Calculated properties

## Co-Pt compound Co2Pt, thin film exposing the (110) face, thickness ≈ 7 Å, indexed as {100} in the underlying cubic cell, Rh substituted for the outermost Co
AM05 results
magnetic moment per atom: 0.8 μ_B/atom

## chalcopyrite magnesium silicon arsenide, Pd(Si) center, 1/16 substitution
DFT-HSE06 results
computed largest energy gap near the Fermi level: 0.524 eV
net spin magnetization integrated over the cell: 2 μ_B
max. atomic spin moment ms: 0.400 μ_B
experiment: undoped MgSiAs2 (I-42d): band gap 1.83 eV

## Ag-Al compound AgAl5 [P-3m1, #164], (10-10)-oriented surface, 5.0 Å slab
DFT (LDA) results
remark: doubtful: it includes the strain energy of another functional's geometry
γ_surf: 1.0 J/m2

## strontium platinum tin arsenide (SrPt2SnAs) [P2_1/m, #11], (010)-oriented surface, 8.9 Å slab
DFT-PBEsol results
electronic density of states near the Fermi level (within about 0.2 eV): 0.511 states/eV per atom

## AgLiTl2I2Cl2 [Pmm2, #25]
MACE-MPA-0 (machine-learned potential) results
maximum zone-centre vibrational frequency of the computational cell: 218.7 cm^-1

## scandium zirconium arsenide (ScZr2As) [Cmcm, #63], P(As) center, 1/6 substitution
DFT-HSE06 results
remark: doubtful: it includes the strain energy of another functional's geometry
energy of substitution: -0.3 eV

## Ca-Rh-Al compound Ca2Rh3Al [R-3m, #166], In(Al) center, 1/4 substitution
DFT-PBEsol results
electronic density of states near the Fermi level (within about 0.4 eV): 0.705 states/eV per atom

## Zn3HgS3Se (11-20) [R3m, #160], 3.9 Å slab
HISS results
computed Eg: 3.6 eV